Calculated properties

When an ultrathin sheet of InGaSe2 (No. 12) (thickness of 2 layers) is calculated with r²SCAN+D3(BJ), the VBM depth below vacuum is 5.8 eV. When the (100) surface of Sr6InAl (No. 139) (5.7 Å thick film) is calculated with r²SCAN, the surface energy γ is 0.4 J/m2. We ran r²SCAN on CaAg4P2 (No. 136) and found that its formation energy from the elements is -0.3 eV/atom. We ran PBEsol on Mg3Pt2PdGa3 (P-62m) (remark: without LO-TO splitting) and found that its highest phonon wavenumber at q = 0 (without LO–TO splitting) is 251 cm⁻¹. When the point defect Mn(Ru) in RuZnSn4 (No. 140) (1 out of 4) is calculated with PBEsol, the substitution energy E_sub is 0.8 eV. We ran PBEsol+DMFT on γ′-TiCo3 and found that its largest local d moment surviving at long times in the paramagnet is 0.386 Bohr magnetons, its largest equal-time local magnetic moment of any d shell is 1.616 Bohr magnetons and its mass enhancement factor is 1.709. When the (100) surface of CsCo2S2 (No. 139) (3.7 Å thick film) is calculated with r²SCAN, the magnetization M is 0.6 μB/atom. We ran PBEsol on L12 VRh3 and found that its mean atomic volume is 13 Å³ per atom. As measured, VRh3 (Pm-3m) has a volume of 13.66 Å³/atom (diffraction). We ran HSE06 on the (11-20) surface of In2Ga2N3As (No. 160) (7.1 Å thick film) (remark: doubtful: this k-mesh is coarse for a metal) and found that its electron affinity χ is 4.3 eV. When the point defect Sn(Ga) in Hf3Co3Ga (No. 63) (1 out of 6) is calculated with HSE06, the electronic DOS in a window of about ±0.4 eV centered on the Fermi energy is 0.513 states/eV per atom. When a sheet of CdSbO2F (P21/m) (1 layer) is calculated with LDA, the VBM depth below vacuum is 6.3 eV. We ran r²SCAN+SOC on LaFeAl11 (No. 2) and found that its electronic DOS in a window of about ±0.4 eV centered on the Fermi energy is 0.433 states/eV per atom. We ran vdW-DF3-opt2 on Bi substituting for Sn in Y10In3Sn3 (P-62m) (1 in 6) and found that its electronic DOS in a window of about ±0.4 eV centered on the Fermi energy is 0.900 states/eV per atom. When the (110) surface of HfTiAuCu (No. 99) (6.9 Å thick film) is calculated with r²SCAN+SOC (remark: doubtful: it includes the strain energy of another functional's geometry), the surface energy γ is 1.8 J/m2. When Cd2OSe (No. 36) is calculated with PBEsol, the calculated E_g is 0.0 eV. We ran optB88-vdW on the point defect Ta(Ti) in Ca4TiN4 (No. 2) (1 out of 4) (remark: doubtful) and found that its calculated maximum bandgap in the neighbourhood of the Fermi energy is 1.498 eV. When the (110) surface of Sr2Zr3O8 (No. 12) (16.9 Å thick film) is calculated with rigid-ion Morse (force field), the surface energy γ is 1.4 J/m2. We ran HSE06 on the (100) surface of Na2CrO4 (No. 121) (11.0 Å thick film) and found that its surface energy γ is 0.3 J/m2. We ran HSE06 on the neutral point defect H(i) in MnZn2O3 (No. 9) (36-atom supercell, referenced to the pure elements) (remark: doubtful: it includes the strain energy of another functional's geometry) and found that its E_form is 1.6 eV. When the (100) surface of Pt2CuIn (I4/mmm) (8.1 Å film) is calculated with r²SCAN, the WF is 4.7 eV. When the point defect S(Se) in Sc4Sb3Se (No. 25) (1 out of 4) is calculated with LDA (remark: doubtful: it includes the strain energy of another functional's geometry), the substitution energy E_sub is -0.3 eV. We ran r²SCAN on the (11-20) surface of Al2BP2As (No. 156) (5.5 Å thick film) and found that its ⟨d_NN⟩ is 2.155 Å, its geometric slab thickness excluding atomic radii is 4.280 Å and its shortest nearest-neighbor distance is 1.905 Å. We ran PBEsol on the (110) surface of Ag2CdSiS2Se2 (No. 42) (11.3 Å thick film) and found that its VBM depth below vacuum is 5.9 eV. We ran optB88-vdW on the point defect Au(Pd) in RhPd3As8 (No. 148) (1 out of 6) and found that its electronic DOS in a window of about ±0.4 eV centered on the Fermi energy is 0.286 states/eV per atom. When Sc3S4 (No. 139) is calculated with r²SCAN, the lattice parameter along the a axis is 5.191 Å and the unit-cell edge length c is 10.28 Å. We ran PBEsol on the (100) surface of UAs2 (No. 129) (3.9 Å thick film) and found that its magnetization M is 0.0 μB/atom. We ran HSE06 on the (010) surface of MgAg2SiSSe3 (Cm) (4.1 Å film) and found that its electron affinity χ is 3.1 eV. We ran HSE06 on the point defect Pt(Cu) in Ba2IrCu (No. 160) (1 out of 7) and found that its substitution energy E_sub is -1.0 eV. We ran r²SCAN+D3(BJ)-ATM on the (100) surface of Ba4SbTe2Cl (I4/mmm) (10.3 Å film) and found that its surface energy γ is 0.4 J/m2. When AlZn5SeTe5 (No. 1) (long dopant–dopant distance) is calculated with r²SCAN+D4 (remark: doubtful), the energy change ΔE on forming the pair from isolated defects is 0.114 eV. We ran r²SCAN on the point defect Cr(In) in Pd3In (No. 221) (1 out of 8) (remark: doubtful) and found that its substitution energy E_sub is 1.3 eV. When InGaAl2P4 (No. 121) is calculated with HSE12, the calculated E_g is 2.6 eV.